Calculated properties

1. marcasite-type FeP2 (Pnnm), (010) surface, 14.1 Å film: DFT (PBE) (remark: doubtful) ionization potential 5.2 eV
2. AlN (aluminium nitride), (0001) surface slab, thickness ~15 Å, In replacing the outermost Al atoms: DFT (PBEsol) ionization potential 2.6 eV
3. β-gallium sesquioxide (1 0 0), 6.0 Å thick film: HSE06@PBE ionization potential 8.4 eV
4. ordered AlP<sub>0.5</sub>As<sub>0.5</sub> (1 0 0) (Pmn2<sub>1</sub>), 9.9 Å thick film: DFT-LDA ionization potential 5.7 eV
5. CuPt-ordered Ga2AsSb (R3m), (11-20) surface, 8.3 Å film: DFT (PBE) ionization potential 4.6 eV
6. HfGeO<sub>4</sub> (hafnium germanate) (Cmmm), (0 1 0) surface plane, 10.0 Å thick film: DFT (PBEsol) ionization potential 7.1 eV
7. AlBN<sub>2</sub> (11-20) (P3m1), 4.3 Å thick film: DFT (PBEsol) ionization potential 5.0 eV
8. Bi<sub>3</sub>SbSe<sub>3</sub>Te<sub>3</sub> (Pm), isolated sheet, N = 2 layers: r²SCAN+D3(BJ) (remark: doubtful) ionization potential 5.7 eV
9. hexagonal diamond Si (P63/mmc), (0001) surface, 15.9 Å film, hydrogen-capped: WC ionization potential 4.5 eV
10. CdCl2 (R-3m), sheet, 2 layers: r²SCAN+rVV10 ionization potential 8.3 eV
11. CsRbF2 (R-3m), (11-20) surface, 8.4 Å film: WC ionization potential 4.9 eV
12. In<sub>5</sub>N<sub>2</sub>P<sub>3</sub> (1 0 0) (Imm2), 7.8 Å thick film: DFT (PBEsol) ionization potential 5.2 eV
13. ZrSiO<sub>4</sub> (zirconium(IV) silicate) (I4<sub>1</sub>/amd), (1 1 0) surface plane, 7.1 Å thick film: DFT (PBE) ionization potential 7.8 eV
14. c-boron monophosphide (1 1 0), 9.6 Å thick film: DFT (PBE) ionization potential 5.6 eV
15. Bi<sub>2</sub>BrI<sub>2</sub>Cl<sub>3</sub>, isolated sheet: HSE06@PBE (remark: doubtful) ionization potential 7.6 eV
16. HfZrO4 (Pmmn), (010) surface, 5.4 Å film: HSE06@PBE ionization potential 6.1 eV
17. In<sub>5</sub>GaSe<sub>6</sub> (Cm), isolated sheet, N = 2 layers: DFT-LDA (remark: doubtful) ionization potential 5.9 eV
18. ordered In<sub>0.5</sub>Ga<sub>0.5</sub>N (1 0 0) (Pmn2<sub>1</sub>), 10.2 Å thick film: HSE06@PBE ionization potential 6.2 eV
19. chalcopyrite copper indium selenide (1 1 0) (I-42d), 8.3 Å thick film: DFT (PBE) ionization potential 5.0 eV [experimental value: CuInSe2 (I-42d): ionisation energy 5.65 eV (single crystal, (011) face, photoelectron spectroscopy)]
20. Hg<sub>2</sub>ZnS<sub>2</sub>Se (11-20) (P3m1), 6.2 Å thick film: r²SCAN+D3(BJ)-ATM ionization potential 5.9 eV
21. Ca3BN3 (P4/mmm), (110) surface, 10.0 Å film: DFT (PBE) ionization potential 2.3 eV
22. GeAsSe (Pnna), sheet, 2 layers: PBEsol+D3(BJ) ionization potential 5.6 eV
23. alpha-cristobalite silicon(IV) oxide (1 0 0), 5.1 Å thick film: PBE+D3(BJ) ionization potential 8.5 eV [experimental value: SiO2 (amorphous): ionisation energy 9.4 eV]
24. ordered CdI<sub>1.5</sub>Cl<sub>0.5</sub> (R-3m), isolated sheet, N = 3 layers: HSE06@PBE ionization potential 6.9 eV
25. GeBiSbTe2Se2, free-standing 2D crystal: DFT (PBE) ionization potential 5.6 eV
26. Mg2CaSn2S5 (I4/mmm), (100) surface, 4.0 Å film: PW91 ionization potential 5.0 eV
27. SnBiSbTe<sub>4</sub> (R3m), isolated sheet, 1 layer thick: hybrid DFT (HSE06) (remark: doubtful) ionization potential 5.2 eV
28. ordered Ge<sub>0.5</sub>Sn<sub>0.5</sub>O<sub>2</sub> (0 1 0) (Cmmm), 6.6 Å thick film: DFT (PBEsol) ionization potential 7.9 eV
29. LiSi<sub>2</sub>N<sub>3</sub> (1 1 0) (Cmc2<sub>1</sub>), 13.7 Å thick film: DFT (r2SCAN) ionization potential 5.8 eV
30. alpha-copper(I) gallium oxide (11-20), 4.5 Å thick film: optB88-vdW ionization potential 5.0 eV
31. ordered WS<sub>1.5</sub>Se<sub>0.5</sub> (Pm), isolated sheet, N = 2 layers: HSE06@PBE (remark: doubtful) ionization potential 5.0 eV
32. InGa<sub>2</sub>Al<sub>2</sub>Sb<sub>5</sub> (11-20) (R3m), 4.5 Å thick film: DFT (PBE) ionization potential 4.9 eV